Simulation summary

PBE+D3(BJ) run on BiI3 (P-31m), sheet, 2 layers finished: calculated bandgap = 2.39 eV; vs observed: BiI3 (6-layer polytype, R-3): band gap 2.8 eV (film, 1 layer, scanning tunnelling spectroscopy)
vdW-DF2 run on wurtzite CdS (P6₃mc), (101̄0) facet, 14.5 Å thin film (remark: doubtful: it includes the strain energy of another functional's geometry) finished: specific surface energy = 0.45 J m-2
GGA-PBE run on rhombohedral Li₂MgMn₃O₈ (R3̄m), Mn_Li⁰, periodic cell with 28 atoms finished: mean outward relaxation of the nearest neighbours around the defect = -0.012 Å, largest displacement of a host atom = 0.083 Å
GGA-PBE run on rhombohedral MnS (R3̄m), Va_Mn⁰, periodic cell with 28 atoms (remark: doubtful: the moment doesn't fit the electron count, so bands are partly filled on this k-mesh) finished: total spin magnetic moment of the cell = 3.817 μ_B, highest spin magnetic moment among all atomic sites = 4.126 μ_B
rev-vdW-DF2 run on orthorhombic ZrTe₅ (Cmcm), W_Zr, substitution level 1/6 (remark: doubtful: the moment doesn't fit the electron count, so bands are partly filled on this k-mesh) finished: total spin magnetic moment of the cell = 0.825 μ_B, highest spin magnetic moment among all atomic sites = 0.538 μ_B
WC run on tetragonal double perovskite Sr₂GaSbO₆, (100) facet, 5.5 Å thin film finished: E_vac − E_VBM = 4.98 eV
PET-OMAD-S (machine-learned potential) run on monoclinic Si₄GeCSn₂ (Cm) finished: shear sound speed (polycrystalline) = 3.135 km/s, elastic Debye temperature θ_D = 378.9 K
GGA-PBE run on GeS2, neutral Ge-on-S antisite in a sheet, 36-atom cell (remark: doubtful) finished: E_vac − E_VBM = 5.67 eV
HSE run on beta-InSe (P63/mmc), sheet, 1 layer finished: calculated min. direct gap = 2.461 eV; vs observed: bulk InSe (P63/mmc): band gap 1.34 eV (single crystal, 17 K, optical absorption edge)
MACE-MPA-0 (machine-learned potential) run on W3GeSi5 (Fmm2), (100) surface, 9.1 Å film finished: specific surface energy = 1.82 J m-2
DFT-LDA run on HfGeO4 (Cmmm) finished: directional harmonic mean hole mass ⟨1/m_h*⟩⁻¹ = 1.630 m_e, G_VRH = 120.9 GPa, modulus of elasticity (Hill average) = 312.3 GPa, Poisson's ratio (Hill) = 0.292, speed of sound (longitudinal, polycrystalline) = 7.117 km/s
PET-OMat-S (machine-learned potential) run on monoclinic CoPdSi₂ (P2₁) (remark: without LO-TO splitting) finished: maximum zone-center phonon frequency (no LO-TO splitting) = 352 cm⁻¹
PET-OMat-S (machine-learned potential) run on TaNiAl2 (I-4m2) finished: C44 = 39.87 GPa
GGA-PBE run on triclinic SiO₂ (P1), Ge_Si (site 4 of 4), substitution level 1/8 finished: lattice parameter a = 4.990 Å, lattice parameter b = 7.209 Å, lattice parameter c = 7.214 Å, doped-site bond distance d_avg, averaged over the 4 nearest neighbours = 1.763 Å, atomic volume change ΔΩ/Ω_0 = 1.092 %
GGA-PBE run on orthorhombic Si₂N₂O (Cmc2₁), Sb_Si, substitution level 1/12 finished: total spin magnetic moment of the cell = 1 μ_B, highest spin magnetic moment among all atomic sites = 0.212 μ_B
PBE+D3(BJ) run on monoclinic ordered Mg₀.₅Hg₀.₅Se₀.₂₅Te₀.₇₅ (Pm) finished: cell volume per atom = 31.8 Å³ per atom
PET-MAD-S 1.6+D3(BJ) (machine-learned potential) run on rhombohedral ordered ZnSe₀.₅Te₀.₅ (R3m) finished: formation energy per atom = -0.69 eV/atom
vdW-DF-cx run on trigonal ordered Sn₀.₂₅Ge₀.₇₅ (P3m1), P_Sn, doped with 25% phosphorus finished: N(E) within ~0.4 eV of E_F = 0.220 states/eV per atom
r²SCAN run on rhombohedral ScCdInO₄ (R3m), (112̄0) facet, 8.5 Å thin film finished: calculated bandgap = 2.00 eV
revPBE run on ordered GaTe₀.₅Se₀.₅, two-dimensional crystal (remark: doubtful: it includes the strain energy of another functional's geometry) finished: mixing enthalpy ΔH_mix with respect to GaTe and GaSe in the same 2D structure = 11.68 meV per atom
DFT-LDA run on demicheleite-(Cl) (BiSCl) (Pnma), Va_Bi⁰, periodic cell with 24 atoms (remark: doubtful) finished: total spin magnetic moment of the cell = 0.000 μ_B, highest spin magnetic moment among all atomic sites = 0.000 μ_B
GGA-PBE run on orthorhombic VC (Immm) finished: N(E) within ~0.4 eV of E_F = 0.575 states/eV per atom
GGA-PBEsol run on rutile TiO₂ (P4₂/mnm), (001) facet, 4.5 Å thin film finished: electron affinity χ = 4.11 eV; vs observed: TiO2 (rutile, P42/mnm): electron affinity 4 eV
GGA-PBE run on trigonal TiFeS₂ (P3̄m1), (101̄0) facet, 5.8 Å thin film finished: magnetization M = 0.55 μB/atom
r²SCAN run on monoclinic YNbO₄ (P2/c) (remark: doubtful: it includes the strain energy of another functional's geometry) finished: formation energy per atom = -3.52 eV/atom
GGA-PBEsol run on diamond-cubic Ge (Fd-3m), (311) surface, 5.2 Å film, hydrogen-capped finished: surface energy γ relative to the bulk crystal and gas-phase H₂ = 0.504 J m-2
GGA-PBE run on YSc₂N₃, (110) thin film, ~9 Å thick ({100} of the parent cubic lattice) finished: electron affinity χ = 3.17 eV
PET-MAD-S 1.6 (machine-learned potential) run on orthorhombic Ta₂O₅ (Pmmn), (010) facet, 6.5 Å thin film finished: specific surface energy = 0.81 J m-2
PBE+D3(BJ) run on orthorhombic ordered K₄Sb₀.₅P₂.₅ (Amm2) finished: formation energy per atom = -0.42 eV/atom
DFT-LDA run on orthorhombic HInO₂ (Pmn2₁), (100) facet, 11.7 Å thin film finished: electron affinity χ = 5.32 eV
DFT-LDA run on trigonal ordered NbS₁.₅Se₀.₅ (P3m1) (remark: doubtful) finished: N(E) within ~0.4 eV of E_F = 0.683 states/eV per atom
GGA-PBEsol run on chalcopyrite MgSiP₂ (I4̄2d), Va_Si⁰, periodic cell with 32 atoms finished: mean outward relaxation of the nearest neighbours around the defect = -0.496 Å, largest displacement of a host atom = 1.404 Å